{"compound": "SiPCl", "space_group": "Ima2, no. 46", "method": "PBE+D3(BJ)", "formation energy [eV per atom]": -0.2}
{"compound": "NbMo", "space_group": "Cmmm, no. 65", "method": "r2SCAN meta-GGA", "remark": "without LO-TO splitting", "ω_max(Γ) [1/cm]": 247}
{"compound": "GeSi4C5", "space_group": "P3m1", "system": "+0.5% biaxial strain in the (0001) plane", "method": "GFN1-xTB (tight binding)", "harmonic mean of the directional hole effective masses [mₑ]": 0.906, "E_strain [meV per atom]": 0.844, "mean in-plane normal stress in the tension-positive convention [GPa]": 2.340}
{"compound": "aluminum phosphate", "space_group": "P2_1, no. 4", "system": "+1.5% (010) biaxial strain", "lab value": "unstrained AlPO4 (P3221): volume = 12.88 Å³/atom (298 K, diffraction)", "method": "MACE-MPA-0 (machine-learned potential)", "atomic volume [A^3/atom]": 17}
{"compound": "MgCdS2", "space_group": "R-3m, no. 166", "system": "-2.4% [11-20] uniaxial strain", "method": "PBE+D4", "harmonic mean of the directional hole effective masses [mₑ]": 0.697, "E_strain [meV per atom]": 3.917, "uniaxial stress σ (positive in tension) [GPa]": -2.865}
{"compound": "Hf2TiVO8", "space_group": "P2, no. 3", "system": "+2.4% [010] uniaxial strain", "method": "DFT (PBEsol)", "maximum local spin moment [μ_B]": 0.935, "E_strain [meV per atom]": 3.217, "uniaxial stress σ (positive in tension) [GPa]": 3.539}
{"compound": "TaTi2CoSi4", "space_group": "Pmmm, no. 47", "method": "MS2", "atomic volume [A^3/atom]": 14}
{"compound": "Ge2InSbTe5", "space_group": "P-3m1", "system": "+0.8% biaxial strain in the (0001) plane", "method": "rev-vdW-DF2", "atomic volume [A^3/atom]": 30}
{"compound": "SnGe", "space_group": "I-4m2", "method": "PW91", "N(E) within ~0.2 eV of EF [states/eV per atom]": 0.421, "mean carrier speed at the Fermi energy [10⁵ m/s]": 12.56}
{"compound": "Pb2ZrSnO6", "space_group": "I4mm, no. 107", "method": "r2SCAN+rVV10", "theoretical energy gap [eV]": 2.8}
{"compound": "ScCu2", "space_group": "I4/mmm, no. 139", "method": "DFT-LDA", "atomic volume [A^3/atom]": 14}
{"compound": "InSn3", "space_group": "Fm-3m, no. 225", "system": "+1.6% [111] uniaxial strain", "method": "r2SCAN meta-GGA", "a [Å]": 7.572, "ρ [g cm⁻³]": 7.210, "mean NN distance [Å]": 3.256, "minimum first-shell distance around Sn [Å]": 3.252, "longest Sn–X distance (X = first-shell neighbor) [Å]": 3.357, "average strain perpendicular to the loading direction [%]": -1.040}